Simulation summary

Task: estimate the DFT (r2SCAN) result for InNbO4 (#30).
Answer: position of the strongest Raman peak 411 cm⁻¹, percentage contribution of the strongest mode to the total integrated Raman intensity 23, scattering efficiency of the strongest Raman line 300 ×10⁻⁹ per cm per sr, spectrally integrated Raman efficiency (all bands) 1300 ×10⁻⁹ per cm per sr and orientationally averaged clamped-ion permittivity 4.82

Q: What does r2SCAN+rVV10 and r2SCAN give for Mg2HgTe3 (Cc)?
A: The position of the strongest Raman peak is 120 cm⁻¹, the percentage contribution of the strongest mode to the total integrated Raman intensity is 20, the scattering efficiency of the strongest Raman line is 320 ×10⁻⁹ per cm per sr, the spectrally integrated Raman efficiency (all bands) is 1600 ×10⁻⁹ per cm per sr and the orientationally averaged clamped-ion permittivity is 6.59.

Q: What does DFT (r2SCAN) give for melilite-type Ba2ZnGe2OS6?
A: The position of the strongest Raman peak is 382 cm⁻¹, the percentage contribution of the strongest mode to the total integrated Raman intensity is 37, the scattering efficiency of the strongest Raman line is 520 ×10⁻⁹ per cm per sr, the spectrally integrated Raman efficiency (all bands) is 1400 ×10⁻⁹ per cm per sr and the orientationally averaged clamped-ion permittivity is 4.42.

Q: What does r2SCAN+rVV10 and r2SCAN give for berndtite (SnS2) (#164)?
A: The position of the strongest Raman peak is 318 cm⁻¹, the percentage contribution of the strongest mode to the total integrated Raman intensity is 99, the scattering efficiency of the strongest Raman line is 6500 ×10⁻⁹ per cm per sr, the spectrally integrated Raman efficiency (all bands) is 6500 ×10⁻⁹ per cm per sr and the orientationally averaged clamped-ion permittivity is 6.72.
Experiment gives SnS2 (P-3m1) an electronic permittivity of 7.6 (in the basal plane).

Q: What does DFT (r2SCAN) give for LiVO2(TeO3) (#19)?
A: The position of the strongest Raman peak is 775 cm⁻¹, the percentage contribution of the strongest mode to the total integrated Raman intensity is 13, the scattering efficiency of the strongest Raman line is 680 ×10⁻⁹ per cm per sr, the spectrally integrated Raman efficiency (all bands) is 5200 ×10⁻⁹ per cm per sr and the orientationally averaged clamped-ion permittivity is 4.39.

Task: estimate the DFT (r2SCAN) result for Sr4O(SeO3)Se2 (Pm).
Answer: position of the strongest Raman peak 714 cm⁻¹, percentage contribution of the strongest mode to the total integrated Raman intensity 31, scattering efficiency of the strongest Raman line 470 ×10⁻⁹ per cm per sr, spectrally integrated Raman efficiency (all bands) 1500 ×10⁻⁹ per cm per sr and orientationally averaged clamped-ion permittivity 4.18

Task: estimate the r2SCAN+rVV10 and r2SCAN result for LiC5H3O4N2·H2O (P1).
Answer: position of the strongest Raman peak 93 cm⁻¹, percentage contribution of the strongest mode to the total integrated Raman intensity 19, scattering efficiency of the strongest Raman line 140 ×10⁻⁹ per cm per sr, spectrally integrated Raman efficiency (all bands) 760 ×10⁻⁹ per cm per sr and orientationally averaged clamped-ion permittivity 2.69

Q: What does r2SCAN+rVV10 and r2SCAN give for AgIn3Se5 (#1)?
A: The position of the strongest Raman peak is 147 cm⁻¹, the percentage contribution of the strongest mode to the total integrated Raman intensity is 29, the scattering efficiency of the strongest Raman line is 5400 ×10⁻⁹ per cm per sr, the spectrally integrated Raman efficiency (all bands) is 18000 ×10⁻⁹ per cm per sr and the orientationally averaged clamped-ion permittivity is 7.53.

Q: What does DFT (r2SCAN) give for Bi2TiO5 (#36)?
A: The position of the strongest Raman peak is 796 cm⁻¹, the percentage contribution of the strongest mode to the total integrated Raman intensity is 13, the scattering efficiency of the strongest Raman line is 200 ×10⁻⁹ per cm per sr, the spectrally integrated Raman efficiency (all bands) is 1500 ×10⁻⁹ per cm per sr and the orientationally averaged clamped-ion permittivity is 5.09.

Q: What does DFT (r2SCAN) give for YMgCuP2 (#156)?
A: The position of the strongest Raman peak is 229 cm⁻¹, the percentage contribution of the strongest mode to the total integrated Raman intensity is 28, the scattering efficiency of the strongest Raman line is 4800 ×10⁻⁹ per cm per sr, the spectrally integrated Raman efficiency (all bands) is 17000 ×10⁻⁹ per cm per sr and the orientationally averaged clamped-ion permittivity is 12.09.

Task: estimate the DFT (r2SCAN) result for Mg2TaN3 (#12).
Answer: position of the strongest Raman peak 721 cm⁻¹, percentage contribution of the strongest mode to the total integrated Raman intensity 47, scattering efficiency of the strongest Raman line 1300 ×10⁻⁹ per cm per sr, spectrally integrated Raman efficiency (all bands) 2700 ×10⁻⁹ per cm per sr and orientationally averaged clamped-ion permittivity 7.30

Q: What does DFT (r2SCAN) give for AgCuAl2S4 (I-42m)?
A: The position of the strongest Raman peak is 331 cm⁻¹, the percentage contribution of the strongest mode to the total integrated Raman intensity is 50, the scattering efficiency of the strongest Raman line is 710 ×10⁻⁹ per cm per sr, the spectrally integrated Raman efficiency (all bands) is 1400 ×10⁻⁹ per cm per sr and the orientationally averaged clamped-ion permittivity is 5.64.

Task: estimate the DFT (r2SCAN) result for GaSnIrS2 (Cm).
Answer: position of the strongest Raman peak 197 cm⁻¹, percentage contribution of the strongest mode to the total integrated Raman intensity 27, scattering efficiency of the strongest Raman line 4200 ×10⁻⁹ per cm per sr, spectrally integrated Raman efficiency (all bands) 16000 ×10⁻⁹ per cm per sr and orientationally averaged clamped-ion permittivity 11.47

Task: estimate the r2SCAN+rVV10 and r2SCAN result for HgCdAsBr (#51).
Answer: position of the strongest Raman peak 176 cm⁻¹, percentage contribution of the strongest mode to the total integrated Raman intensity 33, scattering efficiency of the strongest Raman line 1400 ×10⁻⁹ per cm per sr, spectrally integrated Raman efficiency (all bands) 4200 ×10⁻⁹ per cm per sr and orientationally averaged clamped-ion permittivity 6.27

Task: estimate the DFT (r2SCAN) result for Zn5SeS4 (#119).
Answer: position of the strongest Raman peak 273 cm⁻¹, percentage contribution of the strongest mode to the total integrated Raman intensity 29, scattering efficiency of the strongest Raman line 17 ×10⁻⁹ per cm per sr, spectrally integrated Raman efficiency (all bands) 58 ×10⁻⁹ per cm per sr and orientationally averaged clamped-ion permittivity 5.61

Task: estimate the DFT (r2SCAN) result for vimsite (CaB2O2(OH)4).
Answer: position of the strongest Raman peak 3374 cm⁻¹, percentage contribution of the strongest mode to the total integrated Raman intensity 27, scattering efficiency of the strongest Raman line 52 ×10⁻⁹ per cm per sr, spectrally integrated Raman efficiency (all bands) 200 ×10⁻⁹ per cm per sr and orientationally averaged clamped-ion permittivity 2.62

Task: estimate the DFT (r2SCAN) result for CdZn2S3 (#9).
Answer: position of the strongest Raman peak 293 cm⁻¹, percentage contribution of the strongest mode to the total integrated Raman intensity 20, scattering efficiency of the strongest Raman line 42 ×10⁻⁹ per cm per sr, spectrally integrated Raman efficiency (all bands) 210 ×10⁻⁹ per cm per sr and orientationally averaged clamped-ion permittivity 5.48

Task: estimate the DFT (r2SCAN) result for 4H-ZnSe.
Answer: position of the strongest Raman peak 213 cm⁻¹, percentage contribution of the strongest mode to the total integrated Raman intensity 29, scattering efficiency of the strongest Raman line 7.9 ×10⁻⁹ per cm per sr, spectrally integrated Raman efficiency (all bands) 27 ×10⁻⁹ per cm per sr and orientationally averaged clamped-ion permittivity 6.35
When ZnSe (zinc blende, F-43m) is measured, the electronic permittivity is 5.75.

Task: estimate the r2SCAN+rVV10 and r2SCAN result for Ag2TeSe2S (#9).
Answer: position of the strongest Raman peak 193 cm⁻¹, percentage contribution of the strongest mode to the total integrated Raman intensity 19, scattering efficiency of the strongest Raman line 84000 ×10⁻⁹ per cm per sr, spectrally integrated Raman efficiency (all bands) 430000 ×10⁻⁹ per cm per sr and orientationally averaged clamped-ion permittivity 13.38

Q: What does r2SCAN+rVV10 and r2SCAN give for beta-GaS (#194)?
A: The position of the strongest Raman peak is 189 cm⁻¹, the percentage contribution of the strongest mode to the total integrated Raman intensity is 60, the scattering efficiency of the strongest Raman line is 1800 ×10⁻⁹ per cm per sr, the spectrally integrated Raman efficiency (all bands) is 3100 ×10⁻⁹ per cm per sr and the orientationally averaged clamped-ion permittivity is 5.86.
When GaS (P63/mmc) is measured, the electronic permittivity is 6.54 (beta, hexagonal layered, single crystal, in the basal plane, 300 K, refractive index dispersion from transmission and reflection).

Task: estimate the r2SCAN+rVV10 and r2SCAN result for ZrW2O8 (#164).
Answer: position of the strongest Raman peak 787 cm⁻¹, percentage contribution of the strongest mode to the total integrated Raman intensity 50, scattering efficiency of the strongest Raman line 460 ×10⁻⁹ per cm per sr, spectrally integrated Raman efficiency (all bands) 920 ×10⁻⁹ per cm per sr and orientationally averaged clamped-ion permittivity 3.72

Task: estimate the DFT (r2SCAN) result for alpha-Ga4GeO8.
Answer: position of the strongest Raman peak 149 cm⁻¹, percentage contribution of the strongest mode to the total integrated Raman intensity 19, scattering efficiency of the strongest Raman line 22 ×10⁻⁹ per cm per sr, spectrally integrated Raman efficiency (all bands) 120 ×10⁻⁹ per cm per sr and orientationally averaged clamped-ion permittivity 3.62

Q: What does DFT (r2SCAN) give for Nd3TaO7 (C2221)?
A: The position of the strongest Raman peak is 368 cm⁻¹, the percentage contribution of the strongest mode to the total integrated Raman intensity is 17, the scattering efficiency of the strongest Raman line is 110 ×10⁻⁹ per cm per sr, the spectrally integrated Raman efficiency (all bands) is 660 ×10⁻⁹ per cm per sr and the orientationally averaged clamped-ion permittivity is 4.34.

Q: What does r2SCAN+rVV10 and r2SCAN give for SrLa2Se4 (#122)?
A: The position of the strongest Raman peak is 113 cm⁻¹, the percentage contribution of the strongest mode to the total integrated Raman intensity is 39, the scattering efficiency of the strongest Raman line is 720 ×10⁻⁹ per cm per sr, the spectrally integrated Raman efficiency (all bands) is 1900 ×10⁻⁹ per cm per sr and the orientationally averaged clamped-ion permittivity is 7.43.